At the DFT-PBE level, the (112̄0) facet of ordered Mg₀.₅Cd₀.₂₅Zn₀.₂₅O (R3m, #160) (7.8 Å thick) shows a mean distance to the nearest neighbour of 1.983 Å, a distance between the film's outermost nuclei of 8.374 Å and a shortest distance between two atoms of 1.791 Å.

At the DFT-PBE level, the (100) facet of ruthenium monophosphide (RuP) (Pnma, #62) (8.2 Å thick) shows a work function of 4.76 eV.

According to DFT-PBE, the (100) facet of Sn₂CaMg₂S₅ (I4/mmm, #139) (4.0 Å thick) has an electron affinity of 2.98 eV.

According to DFT (r2SCAN), the (112̄0) facet of Al₂GaAs₂P (P3m1, #156) (5.9 Å thick) has a mean distance to the nearest neighbour of 2.387 Å, a distance between the film's outermost nuclei of 4.491 Å and a shortest distance between two atoms of 2.316 Å.

According to DFT-PBE, a film, in (110) orientation, of mercuric telluride (HgTe) (around 14 angstroms thick, outermost tellurium swapped out for selenium) (remark: doubtful: the gap is so narrow that the bands may be crossed or inverted) has a calculated smallest direct gap of 0.129 eV.

According to MS2, a two-dimensional structure of tungsten disulphide (WS₂) (P6₃/mmc, #194) (2-layer slab) has a hole mass (harmonic mean over directions) of 0.868 m_e.

According to DFT-PBE, a neutral O interstitial in ScGaN2 (R-3m) (28-atom cell, from the pure elements) has a defect formation energy of 0.77 eV.

At the PET-MAD-S 1.6 (machine-learned potential) level, the (010) facet of alpha-PbO2-type stannic oxide (5.8 Å thick) shows a surface energy of 1.57 J/m².

At the r2SCAN+rVV10 level, substitutional Ir on the Co site (Ir_Co) (14-fold site) in Co₃Ru₂Si₅ (P4/mmm, #123) (sublattice concentration 1/12) (remark: doubtful: it includes the strain energy of another functional's geometry) shows a substitution energy of 0.23 eV.

At the PBE+D3(BJ) level, a two-dimensional structure of tolbachite (cupric chloride) (C2/m, #12) (4-layer slab) shows an ionization potential of 6.59 eV.

At the DFT-PBE level, the (111) facet of OsCa₂H₆ (Fm3̄m, #225) (12.4 Å thick) shows a calculated smallest direct gap of 2.716 eV.

According to DFT-PBE, the (110) facet of AuCoMn₂ (P4/mmm, #123) (6.3 Å thick) (remark: not the ground state) has a density of states within about 0.2 eV of the Fermi level of 0.694 states/eV per atom, a spin polarisation near the Fermi level of -30.52 % and a largest spin moment on one atom of 3.709 μB.

According to DFT-PBE, a neutral Se vacancy defect (v_Se) in Pb₃S₂Se (I4/mmm, #139) (30 atoms per supercell, pure elements as reference) (remark: doubtful) has a defect formation energy of 1.93 eV.

According to LDA (VWN), Ca₆N₂BiSb (Fm3̄m, #225) has a hole mass (harmonic mean over directions) of 0.128 m_e.

At the DFT (r2SCAN) level, cubic zirconium oxysulfide shows an energy of formation of -2.82 eV per atom.

According to DFT-PBE, Ag2PdH4 (I4/mmm) (remark: doubtful: the cell is unstable against strain in DFT) has an elastic constant C11 of 114.8 GPa, an elastic constant C12 of 21.53 GPa, an elastic constant C13 of 38.98 GPa, an elastic constant C33 of 118.3 GPa and an elastic constant C44 of -30.95 GPa.

At the HSE06@PBE level, the (010) surface of BeZn2S2Te (Imm2) (7.8 Å film) shows a calculated smallest direct gap of 2.478 eV.

At the DFT (LDA) level, the (100) facet of NbVO₄ (P4̄2₁m, #113) (4.7 Å thick) shows a density of states within about 0.2 eV of the Fermi level of 0.503 states/eV per atom, a spin polarisation near the Fermi level of 91.53 % and a largest spin moment on one atom of 1.627 μB.

Measurements on bulk NiSi (Pnma) find a band gap of 0 eV (a metal, no gap). According to DFT-PBE, the (010) facet of nickel monosilicide (NiSi) (Pmmn, #59) (8.2 Å thick) has a calculated band gap of 0.00 eV.

At the DFT-PBEsol level, the (100) surface of rammelsbergite (NiAs2) (Pnnm) (11.8 Å film) shows a work function of 4.79 eV.

At the PET-OMat-S (machine-learned potential) level, a neutral Al vacancy defect (v_Al) (site 4 of 4) in Al₄In₂N₅P (P3m1, #156) (36 atoms per supercell, pure elements as reference) shows a defect formation energy of 1.97 eV.

According to DFT-PBEsol, ordered In₀.₅Ga₀.₅As₀.₅P₀.₅ (I2₁2₁2₁, #24) has a density of 5.036 g/cm³, a mean distance to the nearest neighbour of 2.444 Å, a lattice constant a of 5.748 Å, a lattice constant b of 5.752 Å, a lattice constant c of 11.59 Å and a mean distance from P to its 4 nearest neighbours of 2.458 Å.

At the MACE-MPA-0 (machine-learned potential) level, the (100) facet of zinc metastannate (ZnSnO₃) (C2/m, #12) (6.3 Å thick) shows a surface energy of 0.64 J/m².

According to optB88-vdW, the (010) facet of ordered Hf₀.₅Ti₀.₅Si (Pmc2₁, #26) (15.4 Å thick) has a work function of 4.17 eV.